Computed values

## KBiNb2O6 (Fm-3m)
r²SCAN results
D_calc: 6.731 g/cm3
⟨d_NN⟩: 2.181 Å
lattice parameter along the a axis: 8.057 Å
mean Nb-site bond distance (CN = 6): 2.014 Å

## In3Cu5O4 (C2/m)
SevenNet-0 (machine-learned potential) results
Voigt–Reuss–Hill shear modulus: 9.95 GPa
Hill Young's modulus E_H: 28.34 GPa

## Ta2NbN3 (Imm2), (001) biaxial strain, ε = -1.2%
r²SCAN results
maximum distance from Ta to its first-shell neighbors: 2.161 Å
out-of-plane strain ε_⊥ for the (001) orientation: 0.837 %

## Au3CuSn4 (C2/m), (001) biaxial strain, ε = +2%
optB88-vdW results
atomic volume: 23.3 Å³/atom

## Na2Ge2Se5 (Cmcm), -0.8% uniaxial strain parallel to [010]
MACE-MPA-0 (machine-learned potential) results
atomic volume: 28.8 Å³/atom
experiment: unstrained Na2Ge2Se5 (Cmcm): volume 27.66 Å³/atom (diffraction)

## CdTe, -0.5% uniaxial strain parallel to [111]
MACE-MPA-0+D3(BJ) (machine-learned potential) results
E_strain: 0.126 meV/atom
uniaxial stress σ (positive in tension): -0.224 GPa

## La2GaInO6 (R-3)
MACE-MPA-0 (machine-learned potential) results
heat of formation: -2.73 eV/atom

## SnGeS2Te2 (Pm), at 1.5 GPa
PBE+D3 results
atomic volume: 25.1 Å³/atom

## Zr2PtNiSi4 (Pm), (001) biaxial strain, ε = +1%
LDA results
DOS near E_F (about ±0.2 eV): 0.307 states/eV per atom

## Al2PAs (R3m), (11-20) biaxial strain, ε = +2.25%
r²SCAN results
calculated band gap E_g: 1.54 eV

## rutile TiO2 (P42/mnm), +2% uniaxial strain along [100], other dimensions held
LDA (VWN) results
calculated minimum direct band gap: 1.822 eV
experiment: unstrained TiO2 (rutile, P42/mnm): smallest direct gap 3.2 eV

## TiSTe (R3m), at 2 GPa
vdW-DF-cx results
DOS near E_F (about ±0.2 eV): 0.596 states/eV per atom
⟨v_F⟩: 1.692 10⁵ m/s

## Ga3P2N (Cmc2_1), +1.6% uniaxial strain parallel to [001]
HSE06@PBE results
calculated band gap E_g: 2.34 eV

## As (Pm-3m)
rSCAN results
atomic volume: 20.0 Å³/atom
experiment: As (R-3m): volume 21.53 Å³/atom (diffraction)

## Sc2YAlN4 (P4/mmm)
PET-OMAD-S (machine-learned potential) results
remark: without LO-TO splitting
ω_max(Γ): 776 cm⁻¹

## In3Ga2AlSb6 (Cm)
LDA results
heat of formation: -0.12 eV/atom

## HfZrCrN3 (P3m1)
r²SCAN results
atomic volume: 10.8 Å³/atom

## calcite-type AlBO3
SevenNet-l3i5 (machine-learned potential) results
atomic volume: 8.1 Å³/atom
experiment: volume 7.91 Å³/atom (diffraction)

## CoAu2Cu3 (P2/m), +0.5% biaxial strain in the (001) plane
GGA-PBE results
DOS near E_F (about ±0.2 eV): 0.607 states/eV per atom
spin polarization near the Fermi level: -52.26 %
largest local spin magnetic moment μ_spin: 1.658 μB
E_strain: 0.536 meV/atom
average in-plane stress (tensile positive): 1.336 GPa

## Ba4Co2In2O9 (Fmmm)
PBE+U results
heat of formation: -2.31 eV/atom

## MgAg2Sc (Fm-3m)
PET-OMat-S (machine-learned potential) results
remark: without LO-TO splitting
ω_max(Γ): 226 cm⁻¹

## LuScNiO4 (I4mm)
LAK results
calculated band gap E_g: 0.00 eV

## MgZnTe2 (P3m1)
GLLB-SC results
effective mass of electrons: 0.15 m_0

## Cd3SeTe2 (P3m1), keeping the Hg3SeTe2 lattice
PET-OMat-S+D3(BJ) (machine-learned potential) results
C44: 11.26 GPa
Poisson's ratio (Hill): 0.346
longitudinal sound velocity v_l (polycrystalline): 3.168 km/s
aggregate shear-wave velocity V_S: 1.539 km/s
Debye characteristic temperature from elastic data: 160.0 K